crystal & symmetry & system & theory & theoretical bandgap [eV] & observed \\
\hline
CrGe & P213, cubic & biaxially strained by +0.5% in the (001) plane & rev-vdW-DF2 & 0.0 & - \\
Ni2LaP2 & I4/mmm, tetragonal & - & AM05+U & 0.0 & band gap 0 eV (metallic, no gap) \\
GeSb2Se4 & R-3m, rhombohedral & uniaxial strain ∥ [0001]: -1.5% & DFT (LDA) & 0.0 & - \\
WAlO4 & Cmmm & +1% biaxial strain in the (001) plane & hybrid DFT (HSE06) & 0.0 & - \\
wulfenite (MoPbO4) & - & - & B3LYP & 4.5 & - \\
BaSrCuAg & F-43m & on the lattice of BaSrPdAg & HISS & 0.0 & - \\
B3P2Sb & P3m1, trigonal & - & PBE0 & 1.6 & - \\
Sn & P21/m & - & LAK & 0.0 & Sn (α (gray tin)): band gap 0.0 eV \\
hexagonal ZnTe & P63mc, hexagonal & [0001], [1-100] shear strain component = +1.12% & DFT (LDA) & 1.0 & ZnTe (P63mc): band gap 2.3 eV (nanostructure, micro-photoluminescence of single nanowires at room temperature) \\
Ca2LiPSe & P4/mmm, tetragonal & - & vdW-DF & 1.4 & - \\
CsBrCl2 & R-3m & - & hybrid DFT (HSE06) & 3.9 & - \\
Rb4HCl2Br & P2/m, monoclinic & uniaxial strain ∥ [100]: +0.5% & hybrid DFT (HSE06) & 4.4 & - \\